DFT results

1. BeZn3Se4 [I-42m], (100)-oriented surface, slab thickness = 5.5 Å: HSEsol calculated smallest direct gap 1.528 eV
2. La2Cu3ZnAl4 [P-4m2], neutral Al vacancy (site 2 of 3), 30-atom cell: DFT (r2SCAN) density of states within about 0.4 eV of the Fermi level 0.564 states/eV per atom
3. Cd4Se3Te [P-4m2]: DFT (r2SCAN) lattice constant a 4.423 Å, lattice constant c 12.41 Å
4. Ca5Ag [C2/m]: DFT (r2SCAN) shortest distance between two atoms 3.073 Å
5. Pb7S2Se2Te3 [P-1], (100)-oriented surface, slab thickness = 8.9 Å: hybrid DFT (HSE06) calculated smallest direct gap 0.986 eV
6. BaCrSn2F8 [P-1], Cu dopant on a Sn site, 1 in every 6 substituted: r²SCAN+rVV10 mean distance from the doped site to its 6 nearest neighbours 2.373 Å, change in volume per atom -0.499 %
7. RbVOI4 [C2/m]: HSE06+D3(BJ) net moment 0.19 μB per atom
8. Al2NP [R3m]: hybrid DFT (HSE06) calculated smallest direct gap 0.310 eV
9. SiSe [Cmc2_1], free-standing 2D crystal, 3-layer-thick film: rVV10 electron affinity 4.25 eV
10. ilmenite-type ZnSiO3 [R-3], Ge substituting for Si, 1 in 8: vdW-DF-C09 (remark: doubtful: it includes the strain energy of another functional's geometry) substitution energy 3.46 eV
11. SrCa5SSe3Te2 [Cm]: SevenNet-0 (machine-learned potential) volume 29.1 Å³ per atom
12. KTaO3 [Pm-3m]: HSEsol calculated widest gap near the Fermi level 3.386 eV, calculated gap between filled and empty levels 3.386 eV [expt.: band gap 3.6 eV (powder, diffuse reflectance absorption spectroscopy)]
13. ScPtSn [F-43m], (110)-oriented surface, slab thickness = 9.0 Å: BEEF-vdW density of states within about 0.2 eV of the Fermi level 0.873 states/eV per atom
14. Ca4AsBiO [I4mm], F substituting for O, 1 in 5: DFT (r2SCAN) lattice constant a 4.618 Å, lattice constant c 16.41 Å, mean distance from the doped site to its 5 nearest neighbours 2.411 Å, change in volume per atom 0.610 %
15. PtPd4Ni4 [I4/mmm], (110) surface, 11.3 Å film: DFT (r2SCAN) density of states within about 0.2 eV of the Fermi level 1.040 states/eV per atom, spin polarisation near the Fermi level -74.00 %, largest spin moment on one atom 0.989 μB
16. Ca6Zn5Sn [Immm]: PET-MAD-S 1.6 (machine-learned potential) energy of formation -0.34 eV per atom
17. ilmenite-type ZnGeO3, Nb dopant on a Ge site, 25% Nb substitution: WC (remark: doubtful) net spin moment of the cell 0.360 μB, largest spin moment on one atom 0.205 μB
18. Al5NAs4 [Cm], neutral Al monovacancy (site 1 of 5), relative to the pure elements, supercell of 30 atoms: DFT (r2SCAN) defect formation energy 4.12 eV
19. In3AlP4 [R-3m], neutral P monovacancy (next to 3 Al and 3 In), 32 atoms per supercell: r²SCAN+SOC density of states within about 0.4 eV of the Fermi level 0.289 states/eV per atom
20. LuScHfO5 [Cmc2_1]: optB86b-vdW calculated widest gap near the Fermi level 4.658 eV, calculated gap between filled and empty levels 4.658 eV
21. Au4CuGa [Cmmm], (010) surface, 10.9 Å film: DFT (r2SCAN) density of states within about 0.2 eV of the Fermi level 0.312 states/eV per atom
22. Ca2Pb4Se3S3 [Pmmm]: LAK energy of formation -1.25 eV per atom
23. Ca2Pb2TeS3 [I4/mmm]: DFT (PBEsol) hole mass (harmonic mean over directions) 0.138 m_e, shear modulus (Hill average) 28.70 GPa, Young's modulus (Hill average) 73.09 GPa, highest zone-centre vibration of the computed cell 245.4 cm⁻¹, energy of mixing from CaPbTe2 and CaPbS2 in the P4/mmm structure 66.52 meV/atom, Poisson's ratio (Hill average) 0.274
24. Ti5Ge3 [P63/mcm], Ir substituting for Ge, 1 in 12: DFT (r2SCAN) lattice constant a 7.552 Å, lattice constant c 5.203 Å, mean distance from the doped site to its 11 nearest neighbours 2.732 Å, change in volume per atom 0.208 %
25. Ag5Al, slab cut parallel to the (11-20) plane, t_film ≈ 9 Å, surface ∥ parent {110}_cubic, outermost Ag → Cd: hybrid DFT (HSE06) calculated band gap 0.00 eV
26. Au3Ag7 [C2/m], (100) surface, 14.4 Å film: MACE-MPA-0 (machine-learned potential) surface energy 0.85 J/m²
27. SrCrF4 [I4/mcm], neutral Cr antisite on the Sr site, 24 atoms per supercell: TASK net spin moment of the cell 20 μB, largest spin moment on one atom 3.897 μB
28. HfTaSb2 [P2_1]: PET-OMat-S (machine-learned potential) volume 21.2 Å³ per atom
29. orthorhombic FeSi2, Br dopant on a Fe site (site 2 of 2), 1 in every 16 substituted: DFT (LDA) net spin moment of the cell 0.917 μB, largest spin moment on one atom 0.245 μB
30. InGa2Sn [P4/nmm], (101)-oriented surface, slab thickness = 8.2 Å: DFT (r2SCAN) work function 4.02 eV
31. Zr8Si [I4/mmm]: DFT (PBEsol) energy of formation -0.18 eV per atom
32. IrAsTe, slab cut parallel to the (010) plane, roughly 12 angstroms thick: GW (G0W0@PBE) calculated band gap 1.02 eV